DFT results

| Formula | Symmetry | Theory | Mean atomic volume [A^3/atom] | expt. |
|---|---|---|---|---|
| KGe₂As₂ | R3̄m, #166 | r²SCAN+rVV10 | 25.6 | - |
| BaAl₂F₈ (barium aluminum fluoride) | I4̄2m, #121 | DFT-r2SCAN | 13.9 | - |
| Li₂NiN (lithium nickel nitride) | P6/mmm, #191 | r²SCAN+rVV10 | 10.6 | - |
| silver monoxide (AgO) | C2/m, #12 | DFT-r2SCAN | 13.3 | AgO (C2/c): volume 13.33 Å³/atom (diffraction) |
| Ca₂BeWN₄ (calcium beryllium tungsten nitride) | I4̄, #82 | DFT-PBE | 13.5 | - |
| Pd3Hg2 | I4/mmm | r²SCAN+rVV10 | 16.7 | - |
| antimony(III) bromide (SbBr₃) | R3, #146 | r²SCAN+D3 | 36.1 | SbBr3 (P212121): volume 34.39 Å³/atom (diffraction) |
| ThB₂C | R3̄m, #166 | DFT-r2SCAN | 12.4 | - |
| sodium hexafluorogallate (Na₃GaF₆) | C2/m, #12 | r²SCAN+U | 12.4 | - |
| lead dithiocyanate (Pb(SCN)₂) | C2/m, #12 | r²SCAN+rVV10 | 19.4 | Pb(SCN)2 (C2/c): volume 18.62 Å³/atom (diffraction) |
| Ca-Lu-Ni compound CaLuNi | Pmmn, #59 | DFT-r2SCAN | 26.1 | - |
| Hg₂AsBr | Pmma, #51 | r²SCAN+rVV10 | 30.3 | - |
| PtThTe (platinum thorium telluride) | P4/nmm, #129 | DFT-PBE | 26.5 | - |
| CoSbTe | P2₁/c, #14 | DFT-r2SCAN | 20.9 | - |
| TlAgCdSe₂ (thallium silver cadmium selenide) | R3m, #160 | r²SCAN+rVV10 | 27.0 | - |
| TiTeS | P3m1, #156 | r²SCAN+D4 | 23.7 | - |
| RbIF₂ | C2/m, #12 | r²SCAN+rVV10 | 25.0 | - |
| lithium bismuthate (LiBiO₃) | R3c, #161 | DFT-r2SCAN | 11.6 | - |
| BaRh₂C (barium rhodium carbide) | P4/mmm, #123 | DFT-r2SCAN | 20.3 | - |
| lithium hexafluoroantimonate(V) (LiSbF₆) | R3̄, #148 | r²SCAN+rVV10 | 12.0 | - |
| beta-zirconium(II) iodide | - | vdW-DF3-opt2 | 31.4 | volume 31.73 Å³/atom (diffraction) |
| Ge₂Cl | P3̄m1, #164 | r²SCAN+D4 | 26.0 | - |
| NaPd3H2 | Cmmm | DFT-r2SCAN | 11.4 | - |
| AgMo₆Se₈ Chevrel phase | - | DFT-r2SCAN | 21.0 | - |